Computed values

Q: What does a learned potential, harmonic, on a structure that the potential relaxed and DFT didn't give for intermetallic Sc$_3$PtCu$_2$ (P$\bar{3}$m1, #164)?
A: The frequency of the softest zone-centre optic mode with a machine-learning interatomic potential (negative when imaginary) is 59 cm^-1, the ML-potential frequency of the top Gamma-point phonon excluding the LO shift is 259 cm^-1, the phonon ω$_{min}$ over cell-doubling q (ML potential, < 0 if imaginary) is 33 cm^-1, the largest imaginary phonon frequency from a machine-learning potential (given as negative, 0 if none) is 0 cm^-1, the highest phonon wavenumber calculated with a machine-learning force field is 278 cm^-1 and the ⟨ω$_{ph}$⟩ (ML potential) is 151 cm^-1.

Task: estimate the a learned potential, harmonic, on a structure that the potential relaxed and DFT didn't result for the scandium tantalum carbide Sc$_2$TaC$_2$ (P$\bar{3}$m1, #164).
Answer: frequency of the softest zone-centre optic mode with a machine-learning interatomic potential (negative when imaginary) 182 cm^-1, ML-potential frequency of the top Gamma-point phonon excluding the LO shift 659 cm^-1, phonon ω$_{min}$ over cell-doubling q (ML potential, < 0 if imaginary) 42 cm^-1, largest imaginary phonon frequency from a machine-learning potential (given as negative, 0 if none) 0 cm^-1, highest phonon wavenumber calculated with a machine-learning force field 686 cm^-1 and ⟨ω$_{ph}$⟩ (ML potential) 369 cm^-1

Q: What does a learned potential, harmonic, on a structure that the potential relaxed and DFT didn't give for Co$_2$O$_8$Te$_3$ (C2/c, #15)?
A: The frequency of the softest zone-centre optic mode with a machine-learning interatomic potential (negative when imaginary) is 59 cm^-1, the ML-potential frequency of the top Gamma-point phonon excluding the LO shift is 771 cm^-1, the phonon ω$_{min}$ over cell-doubling q (ML potential, < 0 if imaginary) is 30 cm^-1, the largest imaginary phonon frequency from a machine-learning potential (given as negative, 0 if none) is 0 cm^-1, the highest phonon wavenumber calculated with a machine-learning force field is 777 cm^-1 and the ⟨ω$_{ph}$⟩ (ML potential) is 346 cm^-1.
When it is measured, the highest zone-centre phonon is 756 cm⁻¹ (powder, Raman in a diamond anvil cell).

Q: What does a learned potential, harmonic, on a structure that the potential relaxed and DFT didn't give for intermetallic ErMgAg (P$\bar{6}$2m, #189)?
A: The frequency of the softest zone-centre optic mode with a machine-learning interatomic potential (negative when imaginary) is 63 cm^-1, the ML-potential frequency of the top Gamma-point phonon excluding the LO shift is 250 cm^-1, the phonon ω$_{min}$ over cell-doubling q (ML potential, < 0 if imaginary) is 41 cm^-1, the largest imaginary phonon frequency from a machine-learning potential (given as negative, 0 if none) is 0 cm^-1, the highest phonon wavenumber calculated with a machine-learning force field is 257 cm^-1 and the ⟨ω$_{ph}$⟩ (ML potential) is 127 cm^-1.